Calculated properties

3R-AlCuO2 by BLYP => G_H 68.22 GPa, E_VRH 176.3 GPa, single-crystal elastic constant C11 239.7 GPa, single-crystal elastic constant C12 55.98 GPa, single-crystal elastic constant C13 65.73 GPa
ordered Ga0.5Al0.5N in P3m1, trigonal by HSE06@PBE => theoretical energy band gap 4.21 eV
NaTl-type InNa, -1.2% biaxial strain in the (001) plane by PBE => cell volume per atom 25.5 A^3/atom [experiment: unstrained InNa (Fd-3m): volume = 24.63 Å³/atom (diffraction)]
tantalum vanadium germanide (TaVGe) in P3m1, trigonal by PBEsol => volumetric mass density 10.51 g cm⁻³, mean nearest-neighbor separation 2.574 Å, lattice constant a 3.107 Å, lattice constant c 5.754 Å, average nearest-neighbor distance at the 6-coordinate Ge site 2.625 Å
CdZn2SeTe2 in I-4m2 by LDA => formation enthalpy -0.44 eV/atom
A15 Nb3Si by PBE => formation enthalpy -0.38 eV/atom
rubidium bismuth sulfide (RbBiS2) in R-3m, rhombohedral by PBEsol => volumetric mass density 5.309 g cm⁻³, mean nearest-neighbor separation 2.951 Å, lattice constant a 4.122 Å, lattice constant c 22.87 Å, average nearest-neighbor distance at the 6-coordinate Rb site 3.280 Å
Cs2GeCl6 in Fm-3m by PET-OMat-S (machine-learned potential) => cell volume per atom 33.0 A^3/atom [experiment: volume = 29.56 Å³/atom (diffraction)]
A-type La2O3, at 7.5 GPa by PET-MAD-S 1.6 (machine-learned potential) => direction-averaged lattice contribution to the thermal conductivity at room temperature 8.627 W/m·K, 300 K lattice thermal conductivity (LTC) transverse to the c axis 8.913 W/m·K, c-axis lattice thermal conductivity at room temperature 8.055 W/m·K, average κ_L at room temperature (isotopically pure) 8.630 W/m·K
alpha-Ti in P63/mmc, -2.4% biaxial strain in the (0001) plane by GFN1-xTB (tight binding) => lowest q = 0 optical phonon frequency ν_opt (minus sign if imaginary) 147.9 cm^-1
tin tungsten oxide (Sn3WO8) in Immm, orthorhombic by LAK => electronic density of states near the Fermi level (within about 0.4 eV) 0.184 states/eV per atom
B2 PdCu in Pm-3m, +1.2% biaxial strain in the (001) plane by MEAM (force field) => energy difference ΔE with respect to the unstrained lattice 0.512 meV atom⁻¹, mean in-plane normal stress in the tension-positive convention 0.583 GPa
AgNCO in R3m, rhombohedral by HSE06@PBE => theoretical energy band gap 3.37 eV
hafnium silicide (Hf2Si) in I4/mcm, tetragonal by PBE => formation enthalpy -0.81 eV/atom [experiment: formation enthalpy = -190 kJ/mol (298 K)]
K in Im-3m, cubic, -0.8% biaxial strain in the (110) plane by PBE => cell volume per atom 63.6 A^3/atom [experiment: unstrained K (Im-3m): volume = 72.23 Å³/atom (78 K, diffraction)]
intermetallic BeAu in Pm-3m, cubic by PET-OMAD-S (machine-learned potential) (remark: without LO-TO splitting) => highest-frequency Γ mode without LO–TO splitting 277 cm^-1
Al3GaSb4 in P-43m by PBEsol => longitudinal sound velocity v_l (polycrystalline) 4.517 km s⁻¹, transverse wave speed c_T in a polycrystalline solid 2.542 km s⁻¹, Debye temperature from elastic wave velocities 273.6 K
ordered Zr0.5Hf0.5N in P-6m2, hexagonal by r2SCAN => formation enthalpy -1.88 eV/atom
intermetallic TiAgGa2 in P3m1, trigonal, on the lattice of TiAgAl2 by PBEsol => theoretical energy band gap 0.00 eV
anatase (TiO2), +4.5% biaxial strain in the (110) plane by PBEsol (remark: without LO-TO splitting) => highest-frequency Γ mode without LO–TO splitting 623 cm^-1 [experiment: unstrained TiO2 (anatase, I41/amd): highest zone-centre phonon = 639 cm⁻¹ (powder, Raman)]
AlB2-type LuB2 by PBEsol => electronic density of states near the Fermi level (within about 0.2 eV) 0.289 states/eV per atom, average Fermi velocity 6.908 10⁵ m/s, orientationally averaged unscreened plasma frequency 5.896 eV, intraband plasma frequency ω_p (E ∥ ab) 6.005 eV, bare c-axis plasma frequency ω_p,c 5.673 eV, ⟨ρλ⟩ (orientational average) 10.03 10⁻¹⁶ Ω m²
intermetallic Ag2CuSn in I-4m2, tetragonal by PBE => theoretical energy band gap 0.00 eV
chalcopyrite GaLiTe2 by PET-OMAD-S (machine-learned potential) => formation enthalpy -0.58 eV/atom
indium arsenide (InAs) in P63mc, hexagonal, on the lattice of InSb by PBEsol => mean nearest-neighbor separation 2.818 Å, average nearest-neighbor distance at the 4-coordinate As site 2.823 Å